BaCu4TiO(PO4)4 (P4212): calculated and measured properties

### Volume
| source | value | notes |
|---|---|---|
| r2SCAN meta-GGA | 12.21 Å³/atom | calculated |
| r2SCAN+U | 12.21 Å³/atom | calculated |
| measured | 12.16 Å³/atom | 294 K, diffraction |